Computed values

Y3Sc2Al3O12 (space group Ia-3d) by DFT (r2SCAN) -> formation energy -3.7 eV/atom
MoBiO₃ (space group Fd3̄m) by r2SCAN+rVV10 -> magnetic moment 0.4 μB/atom
Ru₈VSi₇ (space group Pm3̄m) by DFT (r2SCAN) -> formation energy -0.6 eV/atom
Y5C3P (space group R3) by DFT (r2SCAN) -> formation energy -0.6 eV/atom
NbGaCoO₆ (space group C2) by r2SCAN+U (remark: the magnetic order is undecided) -> magnetic moment 0.1 μB/atom
HfSr₂S₃(101̄1) surface (space group P6₃/mmc) by r2SCAN+rVV10 (remark: may be polar) -> surface energy 0.9 J/m2
MoFe2B4 (space group Immm) by DFT (r2SCAN) -> shear modulus 193 GPa, Young's modulus 465 GPa [measured: Young's modulus 404 GPa (nanoindentation)]
GaMn₂Li₂Te₅ (space group C2) by DFT (r2SCAN) -> formation energy -0.7 eV/atom
SrAs₂O₆ (space group P3̄1m) by hybrid DFT (HSE06) -> calculated least direct gap 5.95 eV
HfTi5C6 (space group C2/m) by r2SCAN+DMFT at 600 K with a fixed double counting -> magnetic ions' share of the states at the poorer edge of the gap by DMFT, taken as 0 if there is no gap or a wide band sets it 0.00 %
strontium fluoride(101̄1) surface (space group P6̄2m) by DFT (r2SCAN) -> surface energy 0.7 J/m2 [measured: SrF2 (fluorite, Fm-3m): surface energy 0.356 J/m² (controlled cleavage)]
MnAg₁₀K₄₂Te₂₇ (space group C2) by DFT (r2SCAN) (remark: the magnetic order is undecided) -> magnetic moment 0.1 μB/atom
CoPd2HfO6 (space group C2/m) by r2SCAN+U -> density 7.98 g/cm³, states at Fermi level 0.10 per eV per atom
MnF2 (space group Pa-3) by r2SCAN+U+rVV10 -> volume 12 Å³/atom [measured: MnF2 (P42/mnm): volume 13.10 Å³/atom (diffraction)]
AcKGe (space group Pnma) by hybrid DFT (HSE06) -> calculated least direct gap 0.66 eV, calculated band gap with spin-orbit coupling 0.65 eV
Cr2Cu5Ga3 (space group Pmmm) by DFT (r2SCAN) -> formation energy 0.0 eV/atom